At the r2SCAN+U+rVV10 level, CoF₄N₂O₂ in P1̄, No. 2 shows a maximum atomic magnetic moment μ_max of 2.92 μB, a net magnetization of 0.32 T, a Fermi-level spin polarization magnitude of 100 % and a ferromagnetic stabilization energy relative to the lowest competing magnetic order of 32 meV per magnetic atom.
At the DFT-PBE level, C40 Si₂Ta in P6₂22, No. 180 shows a magnetic moment per atom of 0.00 μB per atom.
According to r2SCAN, Reuss's bound at 300 K, RhRuVZn in P4/nmm, No. 129 has a bulk modulus in the Reuss approximation at T = 300 K from the r2SCAN meta-GGA of 233 GPa.
According to DFT (r2SCAN), B₂Ni₉Si₄ in I4̄2m, No. 121 has a magnetic moment per atom of 0.00 μB per atom.
At the DFT-PBE level, Ni₃SSe in R3, No. 146 shows a bulk modulus B of 115 GPa.
At the hybrid DFT (HSE06) level, Br₃CsTc in Pm3̄m, No. 221 shows a magnetic moment per atom of 0.00 μB per atom.
At the DFT (r2SCAN) level, Ti2NiSi6 in Cmmm shows a formation energy per atom of -0.47 eV per atom.
Measurements on LiAlH4 (P21/c) find a volume of 11.47 Å³/atom (diffraction). At the DFT (r2SCAN) level, LiAlH4 in P3121 shows an atomic volume of 13.0 A^3/atom.
According to DFT (r2SCAN), YNi3B in Imma has a mass density of 6.79 g/cm^3, an energy relative to competing phases of 30 meV atom⁻¹, an energy of cohesion of 5.31 eV per atom and a density of states at the Fermi level of 0.51 per eV per atom.
According to HSE06+D3, SSe₂SnTi in Pnma, No. 62 has a calculated minimum vertical gap between the valence and conduction bands of 0.71 eV, a mass density of 5.32 g/cm^3 and an energy relative to competing phases of 52 meV atom⁻¹.
At the DFT-PBE level, Ta2WB5 in Cmcm shows a mass density of 13.06 g/cm^3, an energy relative to competing phases of 5 meV atom⁻¹, an energy of cohesion of 7.58 eV per atom and a density of states at the Fermi level of 0.31 per eV per atom.
At the DFT (r2SCAN) level, LiLuO2 in Cm shows a formation energy per atom of -3.17 eV per atom.